cubic palladium ditelluride in Pa-3 by PBE → heat of formation -0.3 eV/atom; vs experiment: PdTe2 (P-3m1): formation enthalpy = -75.75 kJ/mol (298.15 K, solution calorimetry)
hexagonal manganese bismuthide in P6₃/mmc by PBEsol → N(E) within ~0.2 eV of EF 0.471 states/eV per atom, average vF 5.751 10⁵ m/s, electron spin polarization in an energy window around EF 4.99 %, maximum atom-resolved spin moment 3.492 μ_B; vs experiment: ordered moment = 3.5 μB (single crystal, for Mn, 300 K, single-crystal neutron diffraction)
monoclinic GeSb₂Se₂Te₂ in Cm by rVV10 → lattice constant a 27.33 Å, b-axis length 4.221 Å, unit-cell edge length c 7.306 Å, volumetric mass density 5.769 g cm⁻³, nearest-neighbor distance averaged over all atoms 2.877 Å, interaxial angle β in the conventional cell 95.05 degrees
monoclinic yttrium scandium indium nitride YSc₂In₂N₅ in Cm, neutral nitrogen-site vacancy (V_N) (next to 3 In and 3 Sc), 30-atom cell by PBEsol → average displacement of first-nearest-neighbor atoms away from the defect site 0.051 Å, maximum displacement of a host atom from its unrelaxed position 0.161 Å